First-principles data

Within LDA, a D03 TaW3(110) slab (4.5 Å film) is found to have an average nearest-neighbor distance ⟨d_NN⟩ of 2.596 angstrom, a vertical distance between the film's topmost and bottommost nuclei of 2.337 angstrom and a shortest interatomic contact of 2.572 angstrom. Within r²SCAN, a rhombohedral ordered Sn2.5Ge0.5C2(11-20) slab in R3m (7.5 Å film) is found to have a CBM depth below vacuum of 4.16 eV. The (100) surface of TiNbGe2Si2 in C2 (4.3 Å film) was studied in GGA-PBEsol, where its electronic density of states near the Fermi level (within about 0.2 eV) equals 0.505 states/eV per atom. monoclinic ordered Sb2Se1.5Te1.5 in Pm was studied in PET-OMat-S+D3(BJ) (machine-learned potential), where its formation energy equals -0.17 eV/atom. Within GGA-PBE, a tetragonal TiTaNbC3(110) slab in I4mm (6.7 Å film) is found to have a surface formation energy of 1.49 J/m². monoclinic zinc tungstate in P2/c was studied in CHGNet 0.3.0 (machine-learned potential), where its mean atomic volume equals 11.6 A^3/atom. Experiment gives it a volume of 11.07 Å³/atom (293 K, diffraction). orthorhombic In5AlAs4P2 in Pmm2 was studied in r²SCAN, where its mass density equals 5.028 g/cm^3, its average nearest-neighbor distance ⟨d_NN⟩ equals 2.536 angstrom, its a-axis length equals 4.210 angstrom, its b-axis lattice constant equals 12.68 angstrom, its cell length c equals 5.954 angstrom and its average distance from P to its 4 nearest neighbors equals 2.534 angstrom. A neutral interstitial H atom in trigonal silica in P3_121 (27-atom cell) was studied in r²SCAN, where its total spin magnetic moment of the cell equals 1 μ_B and its highest spin magnetic moment among all atomic sites equals 0.077 μ_B. orthorhombic TiSnS4 in Imma was studied in LDA (remark: doubtful: it includes the strain energy of another functional's geometry), where its formation energy equals -0.88 eV/atom. Within r²SCAN, Cl substituting for S in pyrite-type NiS2 in Pa-3 (1 in 16) is found to have an electronic density of states near the Fermi level (within about 0.4 eV) of 0.673 states/eV per atom. hexagonal HfZr5 in P6/mmm was studied in PET-OMAD-S (machine-learned potential), where its Voigt–Reuss–Hill shear modulus equals 37.06 GPa, its Young's modulus E in the Hill approximation equals 97.59 GPa, its stiffness matrix element C11 equals 163.4 GPa, its stiffness matrix element C12 equals 71.56 GPa, its stiffness matrix element C13 equals 42.51 GPa and its stiffness matrix element C33 equals 160.8 GPa. Within PBE+D3(BJ), HfTiS2Se2 in Pm is found to have a mean interlayer distance of 5.843 angstrom. Within GGA-PBE, Sb on the Se site in a sheet of germanium selenide (under -1% of biaxial strain in its plane, 1 in 16) is found to have a total spin magnetic moment of the cell of 1 μ_B and a highest spin magnetic moment among all atomic sites of 0.204 μ_B. A thin film exposing the (110) face of MnSb4 (about 8 Å thick, with P for the outermost Sb) was studied in GGA-PBE, where its electronic density of states near the Fermi level (within about 0.2 eV) equals 0.488 states/eV per atom, its DOS spin polarization near E_F equals 9.81 % and its highest spin magnetic moment among all atomic sites equals 3.418 μ_B. trigonal Si2CGe in P3m1 was studied in PET-OMat-S (machine-learned potential), where its formation energy equals 0.38 eV/atom. a rhombohedral ordered In0.8Ga0.2P(11-20) slab in R3m (8.2 Å film) was studied in HSE06+D3(BJ)-ATM, where its ionization potential equals 5.69 eV. Within HSE06@PBE, an orthorhombic ordered Ga0.8Al0.2P(010) slab in Imm2 (9.7 Å film) is found to have an ionization potential of 5.90 eV. Within GGA-PBE, rhombohedral ordered In0.5Al0.5P0.5Sb0.5 in R3m is found to have a mean atomic volume of 28.2 A^3/atom. a trigonal ordered Mg0.5Zn0.5O(11-20) slab in P3m1 (8.2 Å film) was studied in GGA-PBE, where its average nearest-neighbor distance ⟨d_NN⟩ equals 1.942 angstrom, its vertical distance between the film's topmost and bottommost nuclei equals 6.627 angstrom and its shortest interatomic contact equals 1.885 angstrom. rhombohedral Fe3Ni4 in R3m was studied in EAM (force field), where its bulk elastic modulus equals 148 GPa. trigonal GaAl5P3As3 in P3m1 was studied in GFN1-xTB (tight binding), where its Voigt–Reuss–Hill shear modulus equals 33.05 GPa, its Young's modulus E in the Hill approximation equals 85.20 GPa, its stiffness matrix element C11 equals 119.7 GPa, its stiffness matrix element C12 equals 45.01 GPa, its stiffness matrix element C13 equals 37.04 GPa and its stiffness matrix element C33 equals 128.1 GPa. Within GGA-PBEsol, a (001) film of TaW2 (about 14 Å thick ({110} on the underlying cubic axes)) is found to have an a-axis length of 3.181 angstrom, a b-axis lattice constant of 4.528 angstrom, an average nearest-neighbor distance ⟨d_NN⟩ of 2.712 angstrom and a thickness between the outermost atoms of 11.18 angstrom. S on the Se site (next to 3 Cd and 1 Mn) in monoclinic CdMnSe2 in Cm (1 in 16) was studied in r²SCAN, where its total spin magnetic moment of the cell equals 0.000 μ_B and its highest spin magnetic moment among all atomic sites equals 4.306 μ_B. P on the Se site in a sheet of HfSeTe (under +2.4% of biaxial strain in its plane, 25% P) was studied in GGA-PBE, where its thickness between the outermost atoms equals 3.664 angstrom, its mean dopant–neighbour distance over the 3 closest atoms equals 2.559 angstrom and its relative change in area per atom equals 0.000 %.